When Rb2PaTaO6 [Fm-3m] is calculated with r2SCAN+U, the cell volume per atom is 14.9 A^3/atom.
We ran r2SCAN+D3 on monoclinic SiH$_2$F$_2$ [#14] and found that its E$_f$ is -1.67 eV per atom.
We ran r2SCAN+U on Cs3Co4O8 [P1] and found that its net spin moment is 0.07 μB per atom.
We ran r²SCAN on orthorhombic RbCa$_2$Ta$_3$O$_{10}$ [#38] and found that its density ρ is 6.26 g cm⁻³, its decomposition energy ΔE$_d$ (compound minus competing phases) is 28 meV atom⁻¹ and its E$_{coh}$ per atom is 6.72 eV per atom.
We ran HSE06 on orthorhombic Sc(CN$_2$)Cl [#65] and found that its calculated minimum direct energy gap is 3.69 eV.
We ran r2SCAN+U on trigonal Co$_8$O$_9$ [#162] and found that its max. atomic moment is 2.53 μ_B, its magnetisation μ$_{0M}$ is 0.00 T and its energy change from FM to the most stable non-FM ordering is -51 meV per magnetic atom.
When orthorhombic GaRuO$_4$ [#65] is calculated with r²SCAN, the cell volume per atom is 10.4 A^3/atom.
We ran r2SCAN+rVV10 on CsNa2Sb [P-3m1] and found that its cell volume per atom is 36.4 A^3/atom.
We ran r²SCAN on YSc(BO3)2 [R-3] and found that its cell volume per atom is 10.9 A^3/atom.
Experimentally, BaCu2O2 (I41/amd) has a volume of 16.48 Å³/atom (diffraction). We ran PBE on BaCu2O2 [I41/amd] and found that its cell volume per atom is 17.0 A^3/atom.
We ran HSE06 on RbKMg2F6 [Fm-3m] and found that its calculated minimum direct energy gap is 9.64 eV.
We ran DD-r2SCANH on monoclinic MgCl$_2$·6H$_2$O [#12] and found that its calculated E$_g$ is 8.91 eV.